crystal  space group  system  method  remark  result  expt.
NaLiSe  F-43m  -  PET-OMAD-S (machine-learned potential)  -  Voigt–Reuss–Hill shear modulus 10.83 GPa; Young's modulus (Voigt–Reuss–Hill average) 28.95 GPa; maximum zone-centre phonon frequency ω_max of the modelled cell 327.0 1/cm; mixing enthalpy with respect to Fm-3m Li2Se and Fm-3m Na2Se 61.28 meV atom⁻¹; Poisson's ratio (Voigt–Reuss–Hill average) 0.337; aggregate compressional wave velocity VP 4.026 km s⁻¹  -
ZnCa2N2  I4/mmm  at 8 GPa  HSEsol  -  computed minimum vertical band gap 2.038 eV  ZnCa2N2 (crystalline ZnCa2N2, I4/mmm) at ambient pressure: smallest direct gap = 1.9 eV (powder)
fcc Rh  -  -  optB86b-vdW  -  computed energy band gap 0.00 eV  band gap = 0 eV (a metal, no gap)
ScGaN2  P3m1  -  PET-OMAD-S (machine-learned potential)  without LO-TO splitting  ω_max(Γ) 623 1/cm  -